## ScZrNi2 (110) surface (Fm-3m), 6.7 Å film
SevenNet-l3i5 (machine-learned potential) results
E_surf: 1.06 J/m²

## Zr3Zn4In2 (C2/m), (010) surface, 8.8 Å film
vdW-DF-C09 results
vacuum work function: 4.06 eV

## BaAu2SnSe3S (P1)
DD-RSH-CAM results
computed VBM–CBM gap: 2.12 eV

## LaAgCuGe2 (100) surface (I-4m2), 6.4 Å film
DFT-LDA results
vacuum work function: 4.12 eV

## Ga2Al9InP6Sb6 (P1), close pair
HSE06 hybrid DFT results
computed largest energy gap near the Fermi level: 1.019 eV
computed gap between the highest occupied and lowest unoccupied levels: 1.019 eV

## Ti3WRu2 (P4/mmm)
PET-OMAD-S (machine-learned potential) results
bulk modulus B: 198 GPa

## InGa3Al2As2Sb4 (P1)
r2SCAN meta-GGA results
E_form: -0.31 eV atom⁻¹

## wurtzite indium antimonide
HSE06 hybrid DFT results
computed largest energy gap near the Fermi level: 0.343 eV
computed gap between the highest occupied and lowest unoccupied levels: 0.343 eV
measured: InSb (zinc blende, F-43m): band gap = 0.24 eV

## BaRhBiO6 (11-20) surface (P312), 8.1 Å film
BEEF-vdW results
remark: doubtful: it includes the strain energy of another functional's geometry
E_surf: 0.59 J/m²

## AuAg2 (100) surface (Immm), 7.1 Å film
WC results
remark: doubtful: it includes the strain energy of another functional's geometry
E_surf: 1.22 J/m²

## TaNb3Cr4B8 (Cm)
MACE-MPA-0 (machine-learned potential) results
E_form: -0.57 eV atom⁻¹

## Sc6SiAs2Se3 (C2/m)
HSE06 hybrid DFT results
D(E) averaged from about 0.4 eV below to about 0.4 eV above E_F: 0.274 states/eV per atom

## Al4B2As3Sb3 (Cm)
TASK results
computed largest energy gap near the Fermi level: 0.757 eV
computed gap between the highest occupied and lowest unoccupied levels: 0.757 eV

## SrRh6Sb3As (P-6m2), Pt substituting for Rh (11-fold site), 1 in 18
r²SCAN+rVV10 results
energy of substitution: 0.39 eV

## MoAl4 (101) surface (I4/m), 12.4 Å film
HSE06 hybrid DFT results
D(E) averaged from about 0.2 eV below to about 0.2 eV above E_F: 0.363 states/eV per atom

## TiCoGe2 (P4/nmm), neutral Ge vacancy (4-fold site), 32-atom cell
DFT (PBEsol) results
D(E) averaged from about 0.4 eV below to about 0.4 eV above E_F: 0.663 states/eV per atom

## Sc2Au4ZnGa (R-3m), (11-20) surface, 9.2 Å film
HSE06 hybrid DFT results
vacuum work function: 4.19 eV

## Sc2Se (P6_3/mmc)
HSE12s results
D(E) averaged from about 0.2 eV below to about 0.2 eV above E_F: 1.383 states/eV per atom

## YTaN2 (R-3m), Lu replacing Y, 1 in 7
rev-vdW-DF2 results
D(E) averaged from about 0.4 eV below to about 0.4 eV above E_F: 0.331 states/eV per atom

## V2Pd (Fd-3m), neutral N at an interstitial site, 24-atom cell
HSEsol results
D(E) averaged from about 0.4 eV below to about 0.4 eV above E_F: 0.616 states/eV per atom

## SrSbAsO6 (P312), neutral As interstitial, 27-atom cell, from the pure elements
optB86b-vdW results
remark: doubtful: it includes the strain energy of another functional's geometry
defect formation energy: 4.43 eV

## Hf2S2SeTe (Pm)
r2SCAN meta-GGA results
remark: doubtful: the gap is so narrow that the bands may be crossed or inverted
computed VBM–CBM gap: 0.02 eV

## HfSe2 (hafnium diselenide) (R-3m), free-standing 2D crystal, 1 layer
HSE06+D3 results
energy of cleavage: 0.22 J/m²

## BaGeAs, (11-20) surface slab, about 9 Å thick, with Sb for the outermost As
DFT (PBEsol) results
vacuum work function: 3.29 eV